First-principles data

| Compound | Space group | Theory | Result | experiment |
|---|---|---|---|---|
| CaFe2F10 | Pc | r²SCAN+U | ΔE to next VB (same spin) 0.50 eV | - |
| C₈H₄F₃N | P2₁/c | r²SCAN+rVV10 | formation energy per atom -0.39 eV per atom | - |
| C9H12LiNO3 | P-1 | HSE06 | computed energy gap 4.77 eV | - |
| Pt₂IrSe₆ | C2/m | r²SCAN+rVV10 | C44 22.3 GPa; C55 41.2 GPa; C66 19.4 GPa; C15 20.8 GPa; C25 19.9 GPa; C35 20.6 GPa | - |
| Ba₈RhAs₃Cl₄ | R-3m | r²SCAN+rVV10 | energy above the hull (EAH) 0.0 meV atom⁻¹; cohesive energy per atom 4.22 eV per atom; density 4.64 g/cm³ | - |
| Rb₃MnH₅ | I4/mcm | r²SCAN shifted to the HSE06 gap | refractive index extrapolated to infinite wavelength 1.66; high-frequency dielectric constant 2.76; n(589 nm) 1.71; long-wavelength Δn 0.010; double refraction for 589 nm light 0.009; Abbe number Vd 20 | - |
| vacancy-ordered double perovskite K2TiCl6 | Fm-3m | r²SCAN+rVV10 | formation energy per atom -2.15 eV per atom | formation enthalpy -1747 kJ/mol, or -2.012 eV/atom |
| Rb₅H₄Cl | Immm | r²SCAN+rVV10 | minimum rubidium–hydrogen bond distance d_min 2.94 Å; minimum rubidium–chlorine bond distance d_min 3.10 Å | - |
| NiCo2Se6 | C2/m | r²SCAN+rVV10 | nickel electric field gradient (Vzz) 1.44 ×10²¹ V/m²; electric field gradient asymmetry η at the nickel nucleus 0.06; size of the Ni NMR quadrupolar coupling CQ 5.66 MHz; Ni NQR frequency ν_NQR (highest line) 2.83 MHz; cobalt electric field gradient (Vzz) 3.27 ×10²¹ V/m²; electric field gradient asymmetry η at the cobalt nucleus 0.02 | - |
| CrNi2Pd | P4/mmm | r2SCAN | interband ε2 at 0.5 eV 119; interband ε2 at 0.75 eV 47; interband ε2 at 1 eV 35; interband ε2 at 1.25 eV 29; interband ε2 at 1.5 eV 21; interband ε2 at 2 eV 17 | - |
| Ba₂EuO₄ | I4/mmm | r2SCAN | width of the energy range where the principal components of Re ε differ in sign 0.52 eV; avg. Im ε_inter for λ from 800 to 2500 nm 1.2 | - |
| AmZn₃P₃ | Cmcm | r2SCAN | minimum zinc–phosphorus bond distance d_min 2.31 Å; minimum americium–phosphorus bond distance d_min 2.86 Å | - |
| Hf2TiAgC | P4/mmm | r2SCAN | 5d-projected electron count per Hf site in the occupied bands 3.0; occupied Hf 5d band center relative to the Fermi level -2.33 eV; 3d-projected electron count per Ti site in the occupied bands 2.8; occupied Ti 3d band center relative to the Fermi level -1.79 eV; 4d-projected electron count per Ag site in the occupied bands 9.6; occupied Ag 4d band center relative to the Fermi level -4.95 eV | - |
| LaRh₂Al₃ | Cmcm | r2SCAN | average Bader charge of La 1.41 e; average Bader charge of Rh -2.75 e; average Bader charge of Al 1.36 e | - |
| Yb2Pb | P63/mmc | r2SCAN | volume per atom 29.1 Å³/atom | Yb2Pb (Pnma): volume 31.09 Å³/atom (diffraction) |
| Hf3TiZn2 | P4/mmm | r2SCAN | magnitude of the Ti spin magnetic moment with spin-orbit coupling 1.19 Bohr magnetons | - |